| crystal | symmetry | system | theory | remark | result | lab value |
|---|---|---|---|---|---|---|
| (10-10)-oriented w-BN surface | P63mc, No. 186 | 8.8-Å-thick slab | DFT (PBEsol) | - | average nearest-neighbour interatomic distance 1.497 angstrom; geometric slab thickness excluding atomic radii 7.215 angstrom; separation of the closest pair of atoms 1.391 angstrom | - |
| hexagonal N2SZr2 | P63/mmc, No. 194 | arsenic substitutional on sulfur, 1/6 substitution | DFT (PBEsol) | - | calculated widest gap in the density of states around EF 0.427 eV; calculated HOMO-LUMO gap 0.000 eV | N2SZr2 (P63/mmc): optical gap = 2.9 eV (film, nanostructure, 99 nm, ellipsometry) |
| Se4VW | - | 2D sheet | DFT (PBEsol) | - | total magnetic moment per atom 0.1 μB/atom | - |
| cubic O3SrTi | - | - | DFT (PBE) | - | average volume per atom 12 Å³ per atom | volume = 11.91 Å³/atom (diffraction) |
| monoclinic GeSb2SnTe5 | Cm, No. 8 | - | PET-OMat-S (machine-learned potential) | without LO-TO splitting | ω_max(Γ) 157 1/cm | - |
| monoclinic AuInS3 | Cc, No. 9 | - | DFT (PBEsol) | - | E_form -0.3 eV/atom | - |
| rhombohedral AlAs3In3Sb | R3m, No. 160 | - | DFT (PBEsol) | - | polycrystalline P-wave velocity 4.043 km/s; aggregate shear-wave velocity VS 2.160 km/s; Debye characteristic temperature from elastic data 235.7 K | - |
| monoclinic ordered Si2.5Ge1.5C | Cm, No. 8 | aluminum substitutional on silicon (site 3 of 5), 1/15 substitution | DFT (PBE) | - | unit-cell parameter a 6.211 angstrom; unit-cell edge length b 3.585 angstrom; unit-cell parameter c 15.34 angstrom; average of the 4 shortest interatomic distances from the doping site 2.377 angstrom; relative change in mean atomic volume 0.257 % | - |
| Ti6CN5 | C2/m | (100) surface, 4.5 Å film | DFT (PBE) | - | average nearest-neighbour interatomic distance 2.067 angstrom; geometric slab thickness excluding atomic radii 2.962 angstrom; separation of the closest pair of atoms 2.019 angstrom | - |
| trigonal BiClNb | P3m1, No. 156 | - | r2SCAN meta-GGA | - | calculated band gap 0.0 eV | - |
| GeS8SiSn2 | - | 2D sheet | DFT (PBE) | - | average nearest-neighbour interatomic distance 2.414 angstrom; thickness between the outermost atoms 2.910 angstrom; unit-cell parameter a 7.070 angstrom; unit-cell edge length b 12.30 angstrom; mean nearest-neighbour (NN) distance of sulfur for a coordination number of 3 2.491 angstrom | - |
| (001)-oriented orthorhombic RhRu2 surface | Cmcm, No. 63 | 10.7-Å-thick slab | optB88-vdW | - | workfunction 5.4 eV | - |